- rhombohedral BaRh2Sn (space group R-3m): r²SCAN K_0 64 GPa
- triclinic Ca2TiMoO6 (space group P-1): r²SCAN+U K_0 185 GPa
- Ag4NiF7 (space group P-1): r²SCAN+U K_0 58 GPa
- Mn3VS6 (space group R3): r²SCAN K_0 90 GPa
- AlB2-type MnB2: r²SCAN K_0 196 GPa; vs measured: bulk modulus = 169.9 GPa (powder, X-ray diffraction in a diamond anvil cell)
- hexagonal Ti3Co2Au3 (space group P-62m): r²SCAN K_0 157 GPa
- monoclinic KTbGeS4 (space group P21): r²SCAN+rVV10 K_0 30 GPa
- triclinic AgPdF6 (space group P-1): r²SCAN K_0 36 GPa
- orthorhombic Zr3Pd3In2Al (space group Amm2): r²SCAN K_0 135 GPa
- orthorhombic FeGaAl (space group Pmmm): r²SCAN K_0 111 GPa
- tetragonal EuAgSeF (space group P4/nmm): r²SCAN K_0 62 GPa
- Rh2AuSn4 (space group R-3m): r²SCAN K_0 113 GPa